Computed values

r²SCAN predicts that Ir4As4Se3S (space group R3) has a volume of 17.4 Å^3/atom.

r²SCAN gives SrMgSb (space group I4/mmm) a volume of 29.7 Å^3/atom.

PBEsol gives CdIn2S4 (space group P-42m) a volume of 25.2 Å^3/atom. Experiment gives CdIn2S4 (Fd-3m) a volume of 22.48 Å³/atom (diffraction).

r²SCAN gives Pt5Sn (space group P-1) a volume of 16.0 Å^3/atom.